Calculated properties

When In2PbF4 in I4/mmm, tetragonal is calculated with LDA (VWN), the CBM effective mass is 0.29 m_0.
We ran r2SCAN on a neutral H interstitial in Ti2TaB6 in P-31m (27-atom cell, from the pure elements) and found that its E_f is 2.07 eV.
We ran r2SCAN on Cu2SnTe3 in Imm2 and found that its volume is 28.7 Å3/atom.
We ran r2SCAN+SOC on a (100) slab of La2PtGa in P2_1/m, monoclinic (5.7-Å-thick slab) (remark: doubtful: it includes the strain energy of another functional's geometry) and found that its surface energy is 0.81 J/m².
We ran r2SCAN on a (11-20) slab of YInSe3 in R3c, rhombohedral (3.5-Å-thick slab) and found that its IP is 4.74 eV.
When a neutral C interstitial in Pt3Cu8 in C2/m (33-atom cell) is calculated with r2SCAN, the largest displacement of a host atom is 0.135 Å.
When a neutral Hf monovacancy (4-fold site) in a sheet of Hf2S3Te (cell size N_atoms = 36) is calculated with PBEsol (remark: doubtful: this method may have relaxed the cell to another structure than the given one), the work function φ is 5.71 eV.
We ran PBEsol on a (100) slab of cotunnite PbCl2 (7.7-Å-thick slab) and found that its CBM depth below vacuum is 3.06 eV.
We ran rMS-RPBEl on rock salt CrN in Fm-3m, cubic (remark: not the ground state; doubtful) and found that its volume is 9.3 Å3/atom. Experimentally, it has a volume of 8.92 Å³/atom (diffraction).
When Au2In in Cmc2_1, orthorhombic is calculated with r2SCAN, the N(E) within ~0.4 eV of E_F is 0.293 states/eV per atom.
When Cd5S2Te3 in Imm2, orthorhombic is calculated with HSE06, the ΔH_f is -0.64 eV/atom.
When the (010) surface of ZnGePAs in Cc (7.8 Å film) is calculated with PET-MAD-S 1.6 (machine-learned potential), the surface energy is 0.78 J/m².
We ran r2SCAN on PdSbSe in P2_13, cubic and found that its N(E) within ~0.4 eV of E_F is 0.398 states/eV per atom.
We ran MACE-MPA-0 (machine-learned potential) on Sn substituting for Ru in B20 RuGe in P213 (1 in 16) and found that its substitutional energy is 1.69 eV.
When a (101) slab of CoAuSn4 in P4/mmm, tetragonal (7.4-Å-thick slab) is calculated with PBEsol, the work function φ is 4.25 eV.
We ran PET-OMAD-S (machine-learned potential) on BaPb3 in R-3m, rhombohedral and found that its volume is 32.7 Å3/atom.
We ran PBEsol on a (100) slab of YTi2Ir2 in I4/mmm, tetragonal (4.2-Å-thick slab) and found that its N(E) within ~0.2 eV of E_F is 1.123 states/eV per atom.
When a Co-for-Pd substitution in NbPdSi in Pnma, orthorhombic (on 1 of 8 sublattice sites) is calculated with HSE06, the N(E) within ~0.4 eV of E_F is 0.396 states/eV per atom.
When a neutral Si-on-Ge antisite (site 3 of 3) in Ge3Si in Pmc2_1, orthorhombic (cell size N_atoms = 32) is calculated with r2SCAN, the mean radial displacement of the defect's first coordination shell (positive outward) is -0.039 Å and the largest displacement of a host atom is 0.039 Å.
When a Ge-for-Ga substitution in AgGaSTe in Cc, monoclinic (on 1 of 8 sublattice sites) is calculated with HSE06 (remark: doubtful), the calculated widest band gap in the vicinity of the Fermi level is 0.704 eV.
When the (010) surface of Ti3Se4 in C2/m (3.5 Å film) is calculated with r2SCAN, the work function φ is 4.63 eV.
When Mg6SeS5 in Pm, monoclinic is calculated with MS1, the harmonic average of the effective mass of holes over crystal directions is 0.905 m_0 and the excess enthalpy over a mechanical mixture of R3m MgSe and R3m MgS is 5.217 meV/atom.
We ran r2SCAN on a Cl-for-O substitution (site 1 of 2) in Mg2FeTaO6 in R3, rhombohedral (Cl doping level: 16.7%) (remark: not the ground state) and found that its net spin magnetisation per cell is 4 Bohr magnetons and its maximum local spin moment is 3.429 Bohr magnetons.
When a neutral Si vacancy (8-fold site) in Ru4Ge3Si3 in C2 (40-atom cell, from the pure elements) is calculated with HSE06 (remark: doubtful: it includes the strain energy of another functional's geometry), the E_f is 4.32 eV.
We ran r2SCAN+rVV10 on a (111) slab of Na2PdH6 in Fm-3m, cubic (8.3-Å-thick slab) and found that its CBM depth below vacuum is 2.37 eV.
When Ag2In2Te3S in C2, monoclinic is calculated with r2SCAN, the ΔH_f is -0.41 eV/atom.
When a neutral Si monovacancy (6-fold site) in Pt2PdSi4 in R-3m, rhombohedral (supercell size: 28 atoms, reference: pure elements) is calculated with HSE06 (remark: doubtful: it includes the strain energy of another functional's geometry), the E_f is 1.22 eV.
We ran MVS on Mg3TiCo3Rh in I212121 and found that its N(E) within ~0.4 eV of E_F is 1.046 states/eV per atom.
When a Si-for-Ga substitution (3-fold site) in Ba5Ga5Sn in P-6m2, hexagonal (on 1 of 20 sublattice sites) is calculated with PBEsol, the substitutional energy is 0.18 eV.
When the (010) surface of Ti3Pt2NiSi3 in Imm2 (12.2 Å film) is calculated with HISS, the IP is 4.68 eV.
When a (010) slab of Ga2Ti2O7 in P2_1/c, monoclinic (14.7-Å-thick slab) is calculated with PBEsol, the surface energy is 1.02 J/m².
We ran HSE06 on a (11-20) slab of NaCd4P3 in R-3m, rhombohedral (8.6-Å-thick slab) and found that its CBM depth below vacuum is 3.86 eV.